DFT results

AM05 gives Mg2LaCo9 (R-3m) a formation energy from the elements of 0.02 eV per atom.
r²SCAN predicts that V2WFe4Ga (Pmmm) (remark: doubtful) has a formation energy from the elements of 0.02 eV per atom.
r2SCAN+rVV10 gives Co2Cu5 (Immm) (remark: doubtful: it includes the strain energy of another functional's geometry) a formation energy from the elements of 0.14 eV per atom.
r²SCAN gives PdIrTe3 (Cmc21) (remark: doubtful: two programs disagree under PBEsol) a formation energy from the elements of -0.33 eV per atom.
PET-OMat-S (machine-learned potential) predicts that NiSiSe (Pca21) has a formation energy from the elements of -0.31 eV per atom.
vdW-DF gives zirconium monoxide (C2/m) (remark: doubtful: it includes the strain energy of another functional's geometry) a formation energy from the elements of -2.65 eV per atom.
r²SCAN predicts that Ba2PbCaSe3S (P1) has a formation energy from the elements of -1.92 eV per atom.
GGA-PBEsol gives InGa4N2As3 (R3m) a formation energy from the elements of 0.00 eV per atom.
vdW-DF-cx gives HfIrCuAl (F-43m) (remark: doubtful: it includes the strain energy of another functional's geometry) a formation energy from the elements of -0.65 eV per atom.
SCAN predicts that Ag2Ti2HfS6 (P-31m) (remark: doubtful: it includes the strain energy of another functional's geometry) has a formation energy from the elements of -1.23 eV per atom.
optB86b-vdW predicts that HfPt2S3Se3 (Cm) (remark: doubtful: it includes the strain energy of another functional's geometry) has a formation energy from the elements of -0.74 eV per atom.
r²SCAN gives Sc2W2C3 (C2/m) a formation energy from the elements of -0.57 eV per atom.
GGA-PBEsol gives palmierite-type strontium orthovanadate a formation energy from the elements of -2.89 eV per atom.
MS-PBEl predicts that Al4P3As (P3m1) (remark: doubtful: it includes the strain energy of another functional's geometry) has a formation energy from the elements of -0.66 eV per atom.
r²SCAN predicts that WO3 (Cc) has a formation energy from the elements of -2.32 eV per atom. Experiment gives WO3 (P21/c) a formation enthalpy of -842.9 kJ/mol.
PET-OMat-S (machine-learned potential) gives Zr5TiPd10 (I4mm) a formation energy from the elements of -0.73 eV per atom.
HSE gives Sc2InAlN4 (P4/mmm) a formation energy from the elements of -1.19 eV per atom.
r²SCAN gives Ti2Se3 (R-3c) a formation energy from the elements of -1.31 eV per atom.
rVV10 gives a freestanding sheet of TiSnPtS6 (R3) (1 monolayer) a formation energy from the elements of -0.65 eV per atom.
MACE-MPA-0 (machine-learned potential) gives Mn5PtC2 (Immm) a formation energy from the elements of -0.18 eV per atom.
LDA predicts that MoReS3Te (Pm) (remark: doubtful: it includes the strain energy of another functional's geometry) has a formation energy from the elements of -0.58 eV per atom.
r²SCAN predicts that Pt3S2Se2Te2 (C2/m) (remark: doubtful: it includes the strain energy of another functional's geometry) has a formation energy from the elements of -0.40 eV per atom.
BEEF-vdW predicts that MnSbTe (P21/c) (remark: doubtful: it includes the strain energy of another functional's geometry) has a formation energy from the elements of -0.02 eV per atom.
HSE gives Pd8Al2Sb (C2/m) (remark: doubtful: it includes the strain energy of another functional's geometry) a formation energy from the elements of -0.78 eV per atom.